## CdCu2HfSe2Te2 (Fmm2, No. 42), +1% (001) biaxial strain
DFT-r2SCAN results
remark: doubtful
ε∞ (isotropic average): 8.999
zero-frequency electronic refractive index (directional average): 3.000

## beta-AgAlO2, +1.2% shear deformation between [001] and [010]
r2SCAN+D4 results
ε∞ (isotropic average): 3.855
zero-frequency electronic refractive index (directional average): 1.963

## FH4N (P-43m, No. 215)
AM05 results
ε∞ (isotropic average): 2.455
zero-frequency electronic refractive index (directional average): 1.567
birefringence Δn (ne − no): 0.000
experiment: FH4N (solid, P63mc): refractive index = 1.315 (at 589 nm, hexagonal)

## BiMg2Rb2Sb (P4mm, No. 99)
DFT-PBEsol results
remark: doubtful
ε∞ (isotropic average): 8.823
isotropic average of the lattice thermal conductivity tensor at 300 K: 2.277 W/(m K)
phonon thermal conductivity perpendicular to the c-axis at 300 K: 2.984 W/(m K)
c-axis phonon thermal conductivity κph at T = 300 K: 0.861 W/(m K)
orientation-averaged phonon thermal conductivity at 300 K for isotopically pure material: 2.338 W/(m K)
zero-frequency electronic refractive index (directional average): 2.970

## AgSeTl (P4/nmm, No. 129)
DFT-PBEsol results
remark: doubtful
ε∞ (isotropic average): 18.54
zero-frequency electronic refractive index (directional average): 4.305

## Ba2CaS2Se2Sn (P2/m, No. 10)
DFT-r2SCAN results
ε∞ (isotropic average): 6.189
zero-frequency electronic refractive index (directional average): 2.488

## InO4Ta (C2/m, No. 12), +1.5% [010] uniaxial strain
AK13 results
ε∞ (isotropic average): 3.755
zero-frequency electronic refractive index (directional average): 1.938

## NaInSe2 (C2), on the lattice of NaInS2
DFT-PBEsol results
remark: doubtful
ε∞ (isotropic average): 7.057
zero-frequency electronic refractive index (directional average): 2.657

## AlO4Sb (P3_121, No. 152), same cell size and shape as AlAsO4
DFT-PBEsol results
ε∞ (isotropic average): 3.301
zero-frequency electronic refractive index (directional average): 1.817
birefringence Δn (ne − no): 0.017

## Mg4InGaAs2N8 (Pm), on the lattice of Mg4InGaSb2N8
r2SCAN+D3(BJ)-ATM results
ε∞ (isotropic average): 5.159
zero-frequency electronic refractive index (directional average): 2.271

## CaSSeZn (P-4m2, No. 115)
DFT-PBEsol results
ε∞ (isotropic average): 5.325
zero-frequency electronic refractive index (directional average): 2.308
birefringence Δn (ne − no): -0.037

## Ruddlesden-Popper Sr2TiO4 (I4/mmm), +3.6% shear strain between [110] and [001]
DFT (LDA) results
ε∞ (isotropic average): 5.039
zero-frequency electronic refractive index (directional average): 2.245
experiment: unstrained Sr2TiO4 (I4/mmm): electronic permittivity = 4.5 (powder, infrared reflectivity fit)

## Cs3KS2 (P-4m2)
DFT-PBEsol results
ε∞ (isotropic average): 3.555
zero-frequency electronic refractive index (directional average): 1.885
birefringence Δn (ne − no): 0.001

## N2SnSr (I-42d, No. 122)
PBEsol+D3(BJ)-ATM results
remark: doubtful
ε∞ (isotropic average): 6.572
zero-frequency electronic refractive index (directional average): 2.563

## Br6Cs2InNa (Fm-3m, No. 225)
DFT-PBEsol results
ε∞ (isotropic average): 3.423
zero-frequency electronic refractive index (directional average): 1.850
birefringence Δn (ne − no): 0.000

## ordered Mg0.5Cd0.25Zn0.25Se (P-4m2, No. 115), +2% (110) biaxial strain
r2SCAN+D3(BJ) results
ε∞ (isotropic average): 5.227
zero-frequency electronic refractive index (directional average): 2.286

## KLi2SbSe4 (I-42m, No. 121)
DFT-PBEsol results
remark: doubtful
ε∞ (isotropic average): 5.801
zero-frequency electronic refractive index (directional average): 2.409

## Au3NaS4Ti (P-43m, No. 215)
DFT-PBEsol results
remark: doubtful
ε∞ (isotropic average): 8.325
zero-frequency electronic refractive index (directional average): 2.885

## ordered Mg0.25Zn0.25Hg0.5O (P-1, No. 2)
DFT-PBEsol results
ε∞ (isotropic average): 6.135
zero-frequency electronic refractive index (directional average): 2.477

## AlIn3Ga2As2P4 (C2)
DFT-PBEsol results
remark: doubtful
ε∞ (isotropic average): 11.60
zero-frequency electronic refractive index (directional average): 3.405

## ordered Cs0.25Rb0.75HSe (P1, No. 1), uniaxially strained by -3% along [100], zero transverse strain
r2SCAN+D3(BJ)-ATM results
ε∞ (isotropic average): 2.903
zero-frequency electronic refractive index (directional average): 1.704

## InBi2AsTa4O16 (P1)
DFT-r2SCAN results
ε∞ (isotropic average): 5.271
zero-frequency electronic refractive index (directional average): 2.296

## AgO2Rb (C2/c, No. 15)
AK13 results
ε∞ (isotropic average): 3.502
zero-frequency electronic refractive index (directional average): 1.871

## BiGaO6Sr2 (C2/m, No. 12), same cell size and shape as Sr2AuBiO6
DFT-PBEsol results
remark: doubtful
ε∞ (isotropic average): 5.182
zero-frequency electronic refractive index (directional average): 2.276

## BeSe4Zn3 (P-43m, No. 215)
r2SCAN+D4 results
ε∞ (isotropic average): 6.171
zero-frequency electronic refractive index (directional average): 2.484
birefringence Δn (ne − no): 0.000

## AuGaSSe (C2, No. 5)
DFT-PBEsol results
ε∞ (isotropic average): 7.650
zero-frequency electronic refractive index (directional average): 2.766

## ordered AlAs0.8Sb0.2 (I-4m2, No. 119)
DFT-PBEsol results
remark: doubtful
ε∞ (isotropic average): 10.26
isotropic average of the lattice thermal conductivity tensor at 300 K: 32.54 W/(m K)
phonon thermal conductivity perpendicular to the c-axis at 300 K: 38.40 W/(m K)
orientation-averaged phonon thermal conductivity at 300 K for isotopically pure material: 32.77 W/(m K)
zero-frequency electronic refractive index (directional average): 3.203

## In3AlP3As (Amm2), +2.4% biaxial strain in the (010) plane
DFT-r2SCAN results
remark: doubtful
ε∞ (isotropic average): 9.715
zero-frequency electronic refractive index (directional average): 3.117

## I4K2Se (I4/mmm, No. 139)
AK13 results
ε∞ (isotropic average): 3.598
zero-frequency electronic refractive index (directional average): 1.897

## As2BeRb4 (R-3m, No. 166), same cell size and shape as Cs4BeAs2
DFT-PBEsol results
remark: doubtful
ε∞ (isotropic average): 4.859
zero-frequency electronic refractive index (directional average): 2.204

## monoclinic BaCO3
DFT-r2SCAN results
ε∞ (isotropic average): 2.668
zero-frequency electronic refractive index (directional average): 1.633
experiment: BaCO3 (aragonite type, Pnma): refractive index = 1.62 (average over the principal directions)

## SbNO (P32)
AM05 results
remark: doubtful
ε∞ (isotropic average): 5.029
zero-frequency electronic refractive index (directional average): 2.243